C22H24S2 (P-1): theory against experiment

Volume
- calculated, r2SCAN+rVV10: 9.03 Å³/atom
- calculated, rVV10: 9.063 Å³/atom
- calculated, PET-OMAD-S+D3(BJ) (machine-learned potential): 8.77 Å³/atom
- calculated, r2SCAN+D3(BJ): 9.095 Å³/atom
- calculated, HSE06+D3: 9.368 Å³/atom
- calculated, r2SCAN+D4: 9.201 Å³/atom
- expt.: 9.79 Å³/atom (300 K, diffraction)